## alpha-Cu3V2O8 (P-1)
M06-SX results
calculated largest E_g near the Fermi energy: 3.657 eV
calculated highest occupied to lowest unoccupied eigenvalue gap: 3.657 eV
maximum local spin moment: 0.780 Bohr magnetons
lab value: band gap 2.18 eV (powder, diffuse reflectance)

## (11-20) ZnAl4As4Se surface (R3m), 8.0 Å thick
r²SCAN results
E_vac − E_CBM: 4.0 eV

## (10-10) Zr2Co3Al surface (P63/mmc), 4.4 Å thick
r2SCAN+rVV10 results
calculated energy band gap: 0.0 eV

## MgCd2STe2 (Cm), Sb-for-Te substitution (next to 2 Cd and 2 Mg), 1 in every 12 substituted
SevenNet-0+D3(BJ) (machine-learned potential) results
ΔE_sub: 1.1 eV

## Mg3S2Se (Immm), (100) surface, 5.6 Å film
MACE-MPA-0 (machine-learned potential) results
surface energy σ: 0.8 J m-2

## Hf3RhCo2 (P4/mmm)
GGA-PBEsol results
magnetic moment: 0.1 μB/atom

## ZrNbAlC (P-3m1), Sn-for-Al substitution, 1 in every 8 substituted
TM results
remark: doubtful: it includes the strain energy of another functional's geometry
ΔE_sub: -0.7 eV

## Cd5ZnS4Se2 (Pmm2), neutral Cd-site vacancy (next to 3 S and 1 Se), 24-atom supercell
Hartree-Fock results
remark: doubtful: the moment doesn't fit the electron count, so bands are partly filled on this k-mesh
M_tot per cell: 1 Bohr magnetons
maximum local spin moment: 0.573 Bohr magnetons

## K2TlAsCl6 (R3), Sr-for-K substitution (site 1 of 2), 1 in every 6 substituted
PBEsol+SOC results
M_tot per cell: 0.972 Bohr magnetons
maximum local spin moment: 0.343 Bohr magnetons
maximum on-site orbital magnetic moment (absolute value): 0.251 Bohr magnetons

## BaCu2Si (Pmmn)
MACE-MPA-0 (machine-learned potential) results
formation energy per atom: -0.3 eV atom⁻¹

## Pd5Au2Cu (I4/mmm)
rev-vdW-DF2 results
remark: doubtful: it includes the strain energy of another functional's geometry
formation energy per atom: -0.1 eV atom⁻¹

## (1 0 0) BaAu2 surface (I41/amd), 8.9 Å thick
HSE06 results
remark: doubtful: it includes the strain energy of another functional's geometry
surface energy σ: 0.6 J m-2

## Sc2RuNi (Fm-3m), neutral Ni vacancy, 32-atom cell
WC results
average DOS within approximately ±0.4 eV of the Fermi level: 0.494 states/eV per atom

## In4AlP3As2 (Cm)
HLE17 results
calculated largest E_g near the Fermi energy: 0.852 eV
calculated highest occupied to lowest unoccupied eigenvalue gap: 0.852 eV

## (10-10) TiNbSi surface (P-62m), 17.6 Å thick
LDA results
remark: doubtful: it includes the strain energy of another functional's geometry
surface energy σ: 2.8 J m-2

## TaNbN (P-3m1), Zr substituting for Nb, 1 in 8
HSEsol results
average DOS within approximately ±0.4 eV of the Fermi level: 0.324 states/eV per atom

## La2NiN2 (I4/mmm), neutral Ni-site vacancy, 25-atom supercell
LDA results
average DOS within approximately ±0.4 eV of the Fermi level: 0.383 states/eV per atom

## RhCuSe4 (P2/m), Zn substituting for Cu, 1 in 4
r²SCAN results
average DOS within approximately ±0.4 eV of the Fermi level: 0.278 states/eV per atom

## (11-20) Au3Cu surface (R-3m), 8.5 Å thick
GGA-PBEsol results
surface energy σ: 1.3 J m-2

## MgLaPd2Ga (I-4m2), Ge-for-Ga substitution, 1 in every 5 substituted
r²SCAN results
unit-cell edge length a: 4.171 Å
c lattice constant: 11.76 Å
⟨d⟩ from the doped site to its 8 NNs: 2.777 Å
volume change per atom: 0.006 %

## NbVCo2 (P4/mmm), Ni-for-Co substitution, 1 in every 16 substituted
GGA-PBEsol results
remark: doubtful: the cells may be in different spin or electronic states, so their differences needn't come from the stated change
spin polarization near the Fermi level: 5.08 %
M_tot per cell: 1.982 Bohr magnetons
maximum local spin moment: 0.575 Bohr magnetons

## (0 0 1) IrCo2 surface (C2/m), 5.8 Å thick
GAM results
magnetic moment: 1.6 μB/atom

## InGaPAs (P2221), Se-for-As substitution, 1 in every 8 substituted
HSE06 results
calculated largest E_g near the Fermi energy: 1.011 eV
calculated highest occupied to lowest unoccupied eigenvalue gap: 0.000 eV

## (11-20) MgLaPt4Al2 surface (R-3m), 8.6 Å thick
HSE06 results
average DOS within approximately ±0.2 eV of the Fermi level: 0.345 states/eV per atom